First-principles data

When RuLa₆Sb₂ (P-62m) is calculated with r2SCAN+rVV10, the minimum La–Ru interatomic distance is 2.94 Å and the minimum La–Sb interatomic distance is 3.37 Å.

When RhGaCuO₄ (Imma) is calculated with r2SCAN meta-GGA, the calculated bandgap energy is 0.00 eV.

We ran r2SCAN + spin-orbit coupling on Co₃Fe₅ (Imm2) and found that its MAE per unit volume is 0.088 MJ/m³, its magnetocrystalline anisotropy energy is 0.0063 meV per magnetic atom, its anisotropy field is 0.090 T, its magnetic hardness parameter √(K/(μ₀M_s²)) is 0.14, its theoretical (BH)_max is 170 kJ/m³ and its spin part of the magnetisation is 2.45 T.

We ran HSE06 hybrid DFT on CrIrI6 (C2) and found that its largest unsigned sphere-projected magnetic moment among chromium sites is 3.16 μB.

When TiPdAg (P4/nmm) is calculated with r2SCAN meta-GGA, the real part ε_1 of the complex permittivity for 633 nm light is -6.2 and the ε_2 at 633 nm is 26.

When orthorhombic arsenic pentoxide is calculated with HSE06 hybrid DFT, the calculated smallest direct gap is 3.77 eV and the calculated band-gap energy (incl. SOC) is 3.77 eV.

When ilmenite AgSbO3 (R-3) is calculated with r2SCAN meta-GGA, the cell volume per atom is 13.8 Å^3/atom. Experiment gives AgSbO3 (Fd-3m) a volume of 13.44 Å³/atom (298 K, diffraction).

We ran r2SCAN meta-GGA on ZrHgTeO₆ (P-31c) and found that its valence-band separation E_v1 − E_v2 is 0.29 eV.

When ReMg₂SrN₄ (Pmn2₁) is calculated with r2SCAN meta-GGA, the magnitude of the Re spin magnetic moment with spin-orbit coupling is 0.33 μB.

When Pt₅Pd₅Ta₂ (C2/m) is calculated with r2SCAN meta-GGA, the Ta 5d PDOS at E_F (states/eV/Ta atom) is 0.43, the Pd 4d PDOS at E_F (states/eV/Pd atom) is 0.34 and the Pt 5d PDOS at E_F (states/eV/Pt atom) is 0.38.

We ran r2SCAN+U on copper(II) hexafluorotitanate (P-1) and found that its minimum Ti–F interatomic distance is 1.86 Å and its minimum Cu–F interatomic distance is 1.89 Å.

We ran r2SCAN+rVV10 on zirconium diiodide (P-1) and found that its minimum Zr–I interatomic distance is 2.86 Å.